First-principles data

- monoclinic C5H5BO4 (P21/c), under biaxial strain of -1.2% in the (001) plane: rVV10 cell volume per atom 9.4 Å³/atom; vs expt.: unstrained C5H5BO4 (P21/c): volume = 10.04 Å³/atom (100 K, diffraction)
- rhombohedral BeZn3Te3S (R3m): r2SCAN cell volume per atom 24.6 Å³/atom
- trigonal YAgTe2 (P-3m1): AM05 ΔEf -0.89 eV atom⁻¹
- tetragonal YPd5Al4 (P4/mmm), +1.5% [100] uniaxial strain: HSE06 cell volume per atom 15.5 Å³/atom
- rokühnite (H4FeO2Cl2), +3% [001] uniaxial strain: PBEsol magnetic moment 0.44 μ_B/atom; vs expt.: unstrained H4FeO2Cl2 (C2/m): saturation moment per atom = 0.4722 μB (in a saturating field, 4 K, static-field magnetization)
- monoclinic BiTaS4 (C2/m): MS0 (remark: doubtful: it includes the strain energy of another functional's geometry) ΔEf -0.59 eV atom⁻¹
- tetragonal MgMnCoPt (P-42m), under biaxial strain of -1% in the (100) plane: PBEsol+DMFT largest paramagnetic-state d-shell local moment at long times 3.690 μ_B, largest instantaneous d-shell magnetic moment 3.817 μ_B
- monoclinic C6H6S6 (P21/c), under 4.5 GPa: HSE06+D3 cell volume per atom 11.3 Å³/atom; vs expt.: C6H6S6 (P21/c) at ambient pressure: volume = 13.81 Å³/atom (293 K, diffraction)
- cubic FeZn7 (Fm-3m): MACE-MPA-0 (machine-learned potential) (remark: without LO-TO splitting) ω_max(Γ) 192 cm⁻¹
- Ni7Cu3 (C2/m): BEEF-vdW cell volume per atom 11.4 Å³/atom
- trigonal TiGe2O6 (P-31m), lattice parameters set to ZrGe2O6 values: TPSS computed bandgap energy 1.92 eV
- cubic Ni2CoSn (F-43m): r2SCAN ρ 9.460 g/cm3, average nearest-neighbor distance 2.562 Å, lattice constant a 5.917 Å, average distance from the Ni site to its 8 nearest neighbors 2.562 Å